Computed values

Within LDA, MoSSe (P-6m2, #187) (-0.75% isotropic strain within the (0001) plane) is found to have a calculated Eg of 0.74 eV. As measured, MoSSe (Janus 1H monolayer, P3m1) has an optical gap of 1.75 eV (monolayer, 77 K, photoluminescence).
Within LDA, NaCuAs (P63/mmc, #194) is found to have a calculated Eg of 0.00 eV.
Within PBEsol, Ag2Ni3Sn2 (Cm, #8) (-4.5% isotropic strain within the (010) plane) is found to have a calculated Eg of 0.00 eV.
Within PBE+D3(BJ), germanium(IV) selenide (P42/nmc, #137) (in the GeS2 lattice) is found to have a calculated Eg of 0.33 eV. Measurements on unstrained GeSe2 (amorphous) find an optical gap of 2.18 eV (298 K, Tauc gap).
PdCo (R-3m, #166) (-2.25% isotropic strain within the (0001) plane) was studied in AM05 (remark: not the ground state), where its calculated Eg equals 0.00 eV. In experiments on unstrained Pd0.5Co0.5 (alloy), the band gap is 0 eV (metallic, no gap).
Within optB88-vdW, WTi2 (I4/mmm, #139) (+1.5% isotropic strain within the (001) plane) is found to have a calculated Eg of 0.00 eV.
Pd2As (Cmc21) (-1.5% biaxial strain in the (001) plane) was studied in PBE, where its calculated Eg equals 0.00 eV. Experimentally, unstrained Pd2As (Fe2P type (C22), P-62m) has a band gap of 0 eV (a metal, no gap).
Within HSE06@PBE, GaAlN2 (P3m1) (+1% biaxial strain in the (0001) plane) is found to have a calculated Eg of 3.81 eV.